Computed values

trigonal NbWAlC in P-3m1, germanium atom occupying an aluminum lattice site (GeAl), sublattice concentration 1/8; HSE; substitution energy: 0.64 eV
CoNi3Cu2 in P4mm, (110) surface, 3.5 Å film; HSE (remark: doubtful); spin polarisation near the Fermi level: -5.64 %
Cd3HgSeTe3 in Cm; Stillinger-Weber (force field); shear modulus (Hill average): 19.93 GPa; Young's modulus (Hill average): 52.06 GPa; Poisson's ratio (Hill average): 0.306; longitudinal speed of sound in a polycrystal: 3.334 km/s; transverse speed of sound in a polycrystal: 1.763 km/s; elastic Debye temperature: 184.1 K
Ca2AgGa3Al4 in C222, Hg substituting for Ga (4-fold site), 1 in 9; r²SCAN; density of states within about 0.4 eV of the Fermi level: 0.273 states/eV per atom
CaCu3SiGe3O12 in R-3; PBEsol+U; net moment: 0.15 μB per atom
beta-B3Si, chromium atom occupying a boron lattice site (CrB) (site 2 of 4), sublattice concentration 1/24; B1WC; computed widest gap near the Fermi level: 1.090 eV; computed gap between filled and empty levels: 1.090 eV; net spin moment of the cell: 3 μB; largest spin moment on one atom: 2.790 μB [measured: undoped B3Si (Imma): band gap 2.0 eV (diffuse reflectance)]
monoclinic Ti4Ge2AlPb in P2/m; HSE; computed band gap: 0.00 eV
rhombohedral In3Ga2As4Sb in R3m, (11-20) surface, 4.2 Å thick film; HISS; ionization potential: 5.76 eV